With PBEsol, we obtain for Ga₃AgLa₂ (No. 8) a computed bandgap of 0.00 eV.

Calculations on ordered GaP₀.₂As₀.₈ (No. 160) with r2SCAN yield a computed bandgap of 1.15 eV. Measurements on GaP0.2As0.8 (alloy, F-43m) find a band gap of 1.62 eV (300 K).

Calculations on Ga₃Pt₂Sr (No. 191) with r2SCAN yield a computed bandgap of 0.00 eV.

Calculations on Zn₂Mg₂La (No. 139) with MS2 yield a computed bandgap of 0.00 eV.

Calculations on stannite Cu2CdSnS4 (I-42m) (+1.2% uniaxial strain along [100]) with HSE06 yield a computed bandgap of 1.17 eV. When unstrained Cu2CdSnS4 (stannite, I-42m) is measured, the band gap is 1.24 eV (300 K, direct, average or recommended value).

Calculations on Zn₃Cd₃SeTe₅ (No. 156) (0.5 GPa) with r2SCAN0 yield a computed bandgap of 2.12 eV.

Calculations on AgKO₂ (No. 15) with TM yield a computed bandgap of 1.40 eV.

Calculations on Ag₂SrP (No. 119) with HSE06 yield a computed bandgap of 0.00 eV.

With r2SCAN, we obtain for BiSc₂SbSe₂ (No. 99) a computed bandgap of 0.00 eV.

With HSE06, we obtain for ordered Ga₀.₇₅Al₀.₂₅N (No. 156) ((0001) in-plane biaxial strain of +1.2%) a computed bandgap of 3.56 eV. Experiment gives Ga0.75Al0.25N (alloy) an optical gap of 4.2 eV (film, nanostructure, 10 K, approximate absorption edge, waveguide layer in GaN quantum dot heterostructure, photoluminescence excitation).

Calculations on bismuth orthoniobate (BiNbO₄) (No. 13) (lattice fixed to that of InNbO₄) with GW (G₀W₀@HSE06) yield a computed bandgap of 3.39 eV. As measured, unstrained BiNbO4 (phase not stated) has a band gap of 2.6 eV.

Calculations on SnCuTa₆ (No. 200) with r2SCAN yield a computed bandgap of 0.00 eV.